We ran r2SCAN meta-GGA on TaTi2Mo3 [P4/mmm, #123] and found that its density is 9.732 g/cm³, its mean distance to the nearest neighbour is 2.748 Å, its lattice constant a is 3.187 Å, its lattice constant c is 9.482 Å and its mean distance from the Ti site to its 8 nearest neighbours is 2.747 Å.
When ordered Rb0.5K0.5Se3At [R3, #146] is calculated with r2SCAN meta-GGA, the density is 3.649 g/cm³, the mean distance to the nearest neighbour is 2.781 Å, the lattice constant a is 7.198 Å, the lattice constant c is 30.99 Å and the mean distance from the Rb site to its 6 nearest neighbours is 3.570 Å.
When ZnPd3 [I4/mmm, #139] is calculated with r2SCAN meta-GGA, the density is 10.98 g/cm³, the mean distance to the nearest neighbour is 2.730 Å, the lattice constant a is 3.903 Å, the lattice constant c is 7.635 Å and the mean distance from the Zn site to its 12 nearest neighbours is 2.740 Å.
When ordered Sc0.2Ga0.8N [I-4m2, #119] is calculated with r2SCAN meta-GGA, the density is 5.436 g/cm³, the mean distance to the nearest neighbour is 1.974 Å, the lattice constant a is 3.239 Å, the lattice constant c is 22.93 Å and the mean distance from the Ga site to its 4 nearest neighbours is 1.964 Å.
When WMoIrPt [Pmmm, #47] is calculated with r2SCAN meta-GGA, the density is 18.41 g/cm³, the mean distance to the nearest neighbour is 2.734 Å, the lattice constant a is 3.859 Å, the lattice constant b is 3.874 Å, the lattice constant c is 4.025 Å and the mean distance from the Ir site to its 12 nearest neighbours is 2.772 Å.
We ran r2SCAN meta-GGA on ordered Ga0.4Al0.6As [I-4m2, #119] and found that its density is 4.327 g/cm³, its mean distance to the nearest neighbour is 2.456 Å, its lattice constant a is 4.014 Å, its lattice constant c is 28.34 Å and its mean distance from the As site to its 4 nearest neighbours is 2.457 Å.
We ran r2SCAN+rVV10 on SnZnTe2 [P3m1] and found that its density is 5.491 g/cm³, its mean distance to the nearest neighbour is 2.704 Å, its lattice constant a is 4.275 Å, its lattice constant c is 16.78 Å and its mean distance from the Sn site to its 4 nearest neighbours is 2.889 Å.
We ran r2SCAN meta-GGA on RbLi2InBr6 [R-3, #148] and found that its density is 3.477 g/cm³, its mean distance to the nearest neighbour is 2.775 Å, its lattice constant a is 6.823 Å, its lattice constant c is 24.65 Å and its mean distance from Br to its 3 nearest neighbours is 2.735 Å.
When CuZr2Sb3 [P-4m2, #115] is calculated with r2SCAN meta-GGA, the density is 7.623 g/cm³, the mean distance to the nearest neighbour is 2.890 Å, the lattice constant a is 3.928 Å, the lattice constant c is 8.631 Å and the mean distance from the Zr site to its 9 nearest neighbours is 2.989 Å. When it is measured, a = 3.94, c = 8.697 Å (diffraction).
We ran HSE06 hybrid DFT on ordered Mg0.75Zn0.25Te [Pmm2, #25] and found that its density is 4.138 g/cm³, its mean distance to the nearest neighbour is 2.733 Å, its lattice constant a is 4.502 Å, its lattice constant b is 9.037 Å, its lattice constant c is 6.398 Å and its mean distance from Mg to its 4 nearest neighbours is 2.792 Å.
When Y5Co4Cu [P4/mmm, #123] is calculated with r2SCAN meta-GGA, the density is 6.258 g/cm³, the mean distance to the nearest neighbour is 2.925 Å, the lattice constant a is 3.406 Å, the lattice constant c is 17.01 Å and the mean distance from the Y site to its first shell of neighbours is 3.038 Å.
When Pd5Hf [Cmmm, #65] is calculated with r2SCAN meta-GGA, the density is 12.64 g/cm³, the mean distance to the nearest neighbour is 2.773 Å, the lattice constant a is 3.998 Å, the lattice constant b is 11.70 Å, the lattice constant c is 3.991 Å and the mean distance from the Hf site to its 12 nearest neighbours is 2.793 Å.